## Bh-ordered CoPt
WC results
density of states within about 0.2 eV of the Fermi level: 0.970 states/eV per atom
mean Fermi velocity: 3.808 10⁵ m/s
spin polarisation near the Fermi level: -62.89 %
largest spin moment on one atom: 1.923 μB
lab value: CoPt (P4/mmm): ordered moment 1.7 μB (for Co, on a powder)

## rhombohedral ordered AlAs0.5Sb0.5 (R3m, #160)
DFT-PBE results
bulk modulus: 56 GPa

## TaWSe4 (P-6m2)
rev-vdW-DF2 results
volume: 21.3 Å³ per atom

## tetragonal Hf3NbO8 (P-4m2, #115)
DFT (r2SCAN) results
remark: doubtful: it includes the strain energy of another functional's geometry
energy of formation: -3.55 eV per atom

## monoclinic Al2As5Ga2In (Cm, #8), +2% (001) biaxial strain, out-of-plane dimension fixed
HSE06@PBE results
calculated band gap: 1.18 eV

## trigonal Fe2Ni (P-3m1, #164), -3.6% equibiaxial strain in (0001)
CHGNet 0.3.0 (machine-learned potential) results
energy relative to the unstrained cell: 19.05 meV/atom
mean in-plane stress, positive in tension: -8.017 GPa

## Si3Sb4 (P31c)
PET-OMat-S (machine-learned potential) results
elastic constant C44: 11.49 GPa
Poisson's ratio (Hill average): 0.325
longitudinal speed of sound in a polycrystal: 3.505 km/s
transverse speed of sound in a polycrystal: 1.786 km/s
elastic Debye temperature: 191.4 K

## rhombohedral Cd2Pb3S4Se (R3m, #160)
DFT-PBEsol results
hole mass (harmonic mean over directions): 0.401 m_e

## tetragonal KNi2Se2 (I4/mmm, #139), +0.8% equibiaxial strain in (001)
PET-OMat-S (machine-learned potential) results
energy relative to the unstrained cell: 0.245 meV/atom
mean in-plane stress, positive in tension: 0.226 GPa

## orthorhombic Ag3Cu3SbSn (Pmm2, #25), +2% equibiaxial strain in (001)
DFT-PBEsol results
density of states within about 0.2 eV of the Fermi level: 0.234 states/eV per atom
energy relative to the unstrained cell: 4.797 meV/atom
mean in-plane stress, positive in tension: 2.285 GPa

## Ti2SnO6 (C222)
DFT-PBE results
lattice constant a: 5.780 Å
lattice constant b: 10.31 Å
lattice constant c: 6.438 Å
density: 2.687 g/cm³
mean distance to the nearest neighbour: 1.829 Å

## tetragonal Co3Cu3Pt2 (P4mm, #99), -1% equibiaxial strain in (001)
DFT (LDA) results
density of states within about 0.2 eV of the Fermi level: 0.897 states/eV per atom
spin polarisation near the Fermi level: -51.42 %
largest spin moment on one atom: 1.617 μB

## In4GaBi5 (R3m)
rSCAN results
remark: doubtful
density of states within about 0.2 eV of the Fermi level: 0.088 states/eV per atom

## orthorhombic LiScZr2 (Pmm2, #25), 6 GPa
DFT (LDA) results
volume: 19.0 Å³ per atom

## cubic BaSi2
PET-OMAD-S (machine-learned potential) results
shear modulus (Hill average): 33.34 GPa
Young's modulus (Hill average): 82.17 GPa
elastic constant C11: 86.81 GPa
elastic constant C12: 33.35 GPa
elastic constant C44: 38.64 GPa
Poisson's ratio (Hill average): 0.232

## Na2YAuCl6 (Fm-3m)
PBE0@PBE results
calculated band gap: 3.86 eV